compound; space group; system; experiment; method; remark; result
SnSi2CGe2; I-4m2; +1.6% (001) biaxial strain, out-of-plane dimension fixed; -; PBEsol; -; "mean distance to the closest neighbouring atom 2.268 angstrom; shortest bond length from C to its first coordination sphere 2.093 angstrom; longest C bond length in the first coordination shell 2.093 angstrom"
NaLaSn2O6; I-42m; -; -; PBEsol; -; "lattice constant a 5.603 angstrom; lattice parameter c 8.202 angstrom; mass per unit volume 6.388 g/cm³; mean distance to the closest neighbouring atom 2.144 angstrom; shortest bond length from Na to its first coordination sphere 2.577 angstrom; longest Na bond length in the first coordination shell 2.802 angstrom"
GeSiO4; Cmmm; -; -; RPBE; -; theoretical min. direct gap 2.908 eV
ilmenite-type LiNbO3; R-3; -; -; PBEsol; doubtful: it includes the strain energy of another functional's geometry; energy relative to the R-3c phase -12.66 meV/atom
Cd5STe4; R3m; -; -; PBE; doubtful: it includes the strain energy of another functional's geometry; ΔHf -0.45 eV/atom
SiO2; P6222; -; -; TPSS; doubtful: it includes the strain energy of another functional's geometry; energy relative to the C2/c phase 11.12 meV/atom
LaIn2Sn intermetallic; P4/mmm; +1% isotropic strain within the (110) plane; -; MACE-MPA-0 (machine-learned potential); -; "energy difference ΔE with respect to the unstrained lattice 1.582 meV/atom; mean biaxial stress (tension positive) 0.908 GPa"
Ca2In2O5; I4/mmm; -; -; LDA; -; volume 14.2 A^3/atom
Ti2CrFeO6; P1; -; -; r²SCAN; -; highest spin magnetic moment among all atomic sites 3.590 Bohr magnetons
IrPtGe2 (iridium platinum germanide); Pmn21; -0.8% isotropic strain within the (001) plane; -; r²SCAN; -; "longest Ir bond length in the first coordination shell 3.130 angstrom; strain along the (001) plane normal 0.837 %"
AlCd2 intermetallic; I4/mmm; -; -; PBE; without LO-TO splitting; highest Γ-point phonon frequency 244 1/cm
YScN2 (yttrium scandium nitride); P4/mmm; -; -; PBEsol; -; ΔHf -1.90 eV/atom
MoTiN2 (molybdenum titanium nitride); P4/mmm; -; -; PET-OMAD-S (machine-learned potential); -; ΔHf -1.10 eV/atom
CaTiO3 (calcium titanium oxide); R3m; -; CaTiO3 (Pnma): volume = 11.18 Å³/atom (diffraction); MACE-MPA-0 (machine-learned potential); -; volume 12.0 A^3/atom
Ba2ZrTiO6 (barium zirconium titanium oxide); Fm-3m; +0.5% strain applied along the [110] axis; -; r²SCAN; -; electron effective mass 0.67 mₑ
GeSiCSn; R3m; +2.4% (10-10) biaxial strain, out-of-plane dimension fixed; -; PBE; -; "mean density of states in a window of roughly ±0.2 eV centred on EF 0.252 states/eV per atom; energy difference ΔE with respect to the unstrained lattice 12.31 meV/atom; mean biaxial stress (tension positive) 4.141 GPa"